rock-salt CsF (Fm-3m)
functional: HSE06+D3
static dielectric constant κ: 8
lab value: static permittivity = 7.27 (4.2 K)

Mo5Ge3 (P63/mcm)
functional: r²SCANh
mean atomic volume: 15 Å^3/atom

hexagonal Pr2O3
functional: revPBE+D3
mean atomic volume: 16 Å^3/atom
lab value: Pr2O3 (P321): volume = 15.40 Å³/atom (diffraction)

potassium vanadium oxide KV4O10 (Cmcm)
functional: BEEF-vdW
E_form: -2.4 eV per atom

orthorhombic perovskite NaMnF3
functional: SCAN
second-order elastic constant C33: 98.8 GPa
second-order elastic constant C44: 23.1 GPa
second-order elastic constant C66: 27.6 GPa

B20 FeGe (P213)
functional: r²SCAN+D4
mean atomic volume: 13 Å^3/atom
lab value: volume = 12.89 Å³/atom (diffraction)

Zr-Ag compound Zr2Ag (I4/mmm)
functional: revPBE
mean atomic volume: 22 Å^3/atom
lab value: volume = 21.08 Å³/atom (diffraction)

gillespite I (BaFeSi4O10)
functional: vdW-DF3-opt2
second-order elastic constant C33: 92.4 GPa
second-order elastic constant C44: 19.7 GPa
second-order elastic constant C66: 41.3 GPa

Be (P63/mmc)
functional: PBE+D3
remark: without LO-TO splitting
ω_max(Γ): 753 1/cm

YCd4O(BO3)3 (Cm)
functional: B3LYP
calculated band-gap energy: 3.9 eV

monoclinic CuF2 (P21/c)
functional: DFT (PBEsol)
lattice parameter a: 3.312 Å
unit-cell parameter b: 4.553 Å
lattice constant c: 5.294 Å
angle β between lattice vectors a and c: 119.97 degrees
lab value: a = 3.302, b = 4.56, c = 5.352 Å (295 K, powder X-ray diffraction, on the paper's own axes)

CrF3 (R-3c)
functional: HSE06+D3
remark: D3 may have made this false
calculated band-gap energy: 5.3 eV